First-principles data

r2SCAN predicts that Na2B4O7 [C2] has a volume per atom of 10.9 A^3/atom. Experimentally, Na2B4O7 (P-1) has a volume of 10.14 Å³/atom (298 K, diffraction). PBE predicts that Li2TaNbO6 (lithium tantalum niobium oxide) [No. 146] has a volume per atom of 11.5 A^3/atom. PBEsol gives intermetallic CoRhBe2 [No. 225] a volume per atom of 9.5 A^3/atom. r2SCANh predicts that ordered Ga0.5Al0.5P [No. 115] has a volume per atom of 20.4 A^3/atom. r2SCAN+rVV10 gives SrCa2Cl6 (strontium calcium chloride) [No. 71] a volume per atom of 25.8 A^3/atom. r2SCAN gives intermetallic CsNi3PbSn4 [No. 156] a volume per atom of 26.6 A^3/atom. HSE06 gives Eu2CrTaO6 (europium chromium tantalum oxide) [No. 225] a volume per atom of 12.2 A^3/atom. r2SCAN gives LiRh2OsO6 (lithium rhodium osmium oxide) [No. 31] a volume per atom of 10.5 A^3/atom. r2SCAN+D3 predicts that Br (bromine) [No. 139] has a volume per atom of 28.5 A^3/atom. In experiments on Br (Cmce), the volume is 33.99 Å³/atom (250 K, diffraction). r2SCAN+rVV10 predicts that CoTeO3 (cobalt tellurite) [No. 62] has a volume per atom of 11.8 A^3/atom. r2SCAN gives ThPt3B (thorium platinum boride) [No. 99] a volume per atom of 16.7 A^3/atom. PBE predicts that Na3VSe4 (sodium vanadium selenide) [No. 217] has a volume per atom of 25.3 A^3/atom. r2SCAN+D3 predicts that As1 H1 Mg1 O4 [No. 13] has a volume per atom of 8.4 A^3/atom. r2SCAN predicts that ZnPd2O4 (zinc palladium oxide) [No. 141] has a volume per atom of 11.7 A^3/atom. r2SCAN predicts that intermetallic IrCuBe2 [No. 225] has a volume per atom of 10.2 A^3/atom. r2SCAN+rVV10 gives SnBr2 (tin(II) bromide) [No. 62] a volume per atom of 30.8 A^3/atom.